DFT results

SrBiSe2F (space group No. 129), ultrathin sheet, number of layers: 2; r2SCAN+D4; computed smallest direct gap 0.655 eV
Cd5S2Se2Te (space group No. 8); HISS; computed smallest direct gap 1.571 eV; hole mass (harmonic mean over directions) 0.371 m_e
Cs2ThI6 (space group No. 164), (10-10) face, t_film = 14.5 Å; HSE; computed smallest direct gap 4.161 eV
Sr2SbBr (space group No. 141); r2SCAN+D4+SOC; computed smallest direct gap 1.234 eV
Mg2ZnS2Se (space group No. 36), (1 0 0) face, t_film = 6.0 Å; DFT-LDA; computed smallest direct gap 2.589 eV
IrInO4 (space group No. 14), (0 0 1) face, t_film = 13.1 Å; r2SCAN+SOC (remark: doubtful: the gap is so narrow that the bands may be crossed or inverted); computed smallest direct gap 0.130 eV
In3Al2AsSb4 (space group No. 119), (1 0 0) face, t_film = 6.7 Å; r²SCAN; computed smallest direct gap 0.598 eV
ZnP2 (space group No. 33), (1 0 0) face, t_film = 13.8 Å; HSE; computed smallest direct gap 2.403 eV; vs expt.: bulk ZnP2 (P43212): smallest direct gap 2.46 eV (at an unstated temperature)
Pb3S2Br2 (space group No. 12), (0 0 1) face, t_film = 7.6 Å; HSE; computed smallest direct gap 2.439 eV
α-quartz SiO2, (0001) face, t_film = 9.1 Å; r²SCAN; computed smallest direct gap 4.470 eV; vs expt.: bulk SiO2 (P42/mnm): optical gap 8.75 eV (single crystal, 290 K, optical absorption threshold)
GaAl2P2Sb (space group No. 8), (0 1 0) face, t_film = 6.0 Å; GGA-PBEsol; computed smallest direct gap 0.425 eV
Na2MgSnSe4 (space group No. 82), (1 0 0) face, t_film = 13.8 Å; DFT-LDA; computed smallest direct gap 1.514 eV
WSSe (space group Pm), sheet, 2 layers; HISS; computed smallest direct gap 2.137 eV; hole mass (harmonic mean over directions) 0.952 m_e; vs expt.: WSSe (alloy, P63/mmc): optical gap 1.77 eV (1 layer, micro-photoluminescence peak)
ScNbO4 (space group No. 15), (0 1 0) face, t_film = 10.5 Å; HISS (remark: doubtful: the cells may differ in a second way, such as a distortion that only some of them made, so their differences needn't come from the stated change); computed smallest direct gap 5.806 eV; vs expt.: bulk ScNbO4 (monoclinic wolframite-type, P2/c): band gap 4.8 eV (powder, UV-vis diffuse reflectance)
CdSnZn2Te4 (space group No. 82), (1 0 0) face, t_film = 16.3 Å; GGA-PBEsol; computed smallest direct gap 0.751 eV
alpha-Zr2N2S, (11-20) face, t_film = 7.2 Å; HSE03; computed smallest direct gap 1.591 eV